Simulation summary

According to DFT-r2SCAN, Mg2Pt9Ga [P4/mmm, tetragonal] has a 5d-projected local density of states at the Fermi level per eV per platinum atom of 0.85, a 4s-projected local density of states at the Fermi level per eV per gallium atom of 0.12 and a 4p-projected local density of states at the Fermi level per eV per gallium atom of 0.15.
According to DFT-HSE06, PdAu2Bi2Sb2 [C2/m, monoclinic] has a computed Eg (with SOC) of 0.00 eV.
At the DFT-r2SCAN level, CoGa2 [Cmcm, orthorhombic] shows a ⟨q_Bader⟩(Co) of -0.43 e and a ⟨q_Bader⟩(Ga) of 0.22 e.
According to DFT-r2SCAN, K2RhS2 [Immm, orthorhombic] has a ⟨q_Bader⟩(K) of 0.80 e, a ⟨q_Bader⟩(Rh) of 0.24 e and a ⟨q_Bader⟩(S) of -0.91 e.
When CuO (C2/c) is measured, the volume is 9.85 Å³/atom (diffraction). At the DFT-r2SCAN level, cupric oxide (CuO) [I4/m, tetragonal] shows an average volume per atom of 11.3 A^3/atom.
At the r²SCAN+U level, ZnMnSiO4 [Cmcm, orthorhombic] shows an oxygen 2p occupation number per atom of 5.2 and a band center ε_2p − E_VBM of occupied O states of -4.15 eV.
According to DFT-r2SCAN, SrTaO3 [Pnma, orthorhombic] has a tantalum 5d occupation number per atom of 2.9, an occupied Ta 5d band center relative to the Fermi level of -5.99 eV, an oxygen 2p occupation number per atom of 5.1 and an occupied O 2p band center relative to the Fermi level of -6.87 eV.
According to DFT-r2SCAN, Ta7Ir6 [R-3m, rhombohedral] has a shortest Ir–Ir bond length of 2.59 Å, a nearest-neighbour bond length d(Ta–Ir) of 2.62 Å and a shortest Ta–Ta bond length of 2.64 Å.